DFT results

Crystal	Symmetry	Functional	Remark	Result	experiment
HfTi2S6	R-3	r2SCAN	without LO-TO splitting	ω_max(Γ) 353 1/cm	-
LaRhAl4Si2	P4/mmm	PBEsol	-	electrical resistivity due to phonon scattering at 300 K along the least resistive direction 28.15 μΩ cm; maximum-to-minimum directional resistivity ratio 1.69; ρph(77 K) from Ziman's resistivity formula 4.45 μΩ cm; phonon-limited TCR at 300 K 0.38 % per K; Drude scattering time τ at 300 K 10.7 fs; ħω_p (PBEsol) 3.75 eV	-
BiOI	Pnma	r2SCAN+rVV10	without LO-TO splitting	ω_max(Γ) 497 1/cm	-
LiCaN	Pnma	r2SCAN	-	ε_elec from r2SCAN 5.27	-
ZrNbAs	I4/mmm	r2SCAN+rVV10	-	V/N 18.3 Å3/atom	-
NbC	R-3m	anisotropic Eliashberg theory in PBEsol	-	Tc (aniso. Eliashberg) 20.2 K	NbC (Fm-3m): superconducting temperature 11.5 K (by magnetic susceptibility, on a single crystal)
LiScZrRu	F-43m	anisotropic Eliashberg theory in PBEsol	-	Tc (aniso. Eliashberg) 0.4 K	-
K2Sn2Ge2O7	P-3m1	an independent-particle absorption spectrum (r2SCAN, shifted to HSE06's gap)	-	birefringence at a wavelength of 589 nm 0.144; index of refraction n for 589 nm light 1.97; theoretical absorption onset offset E_onset − Eg 0.75 eV	-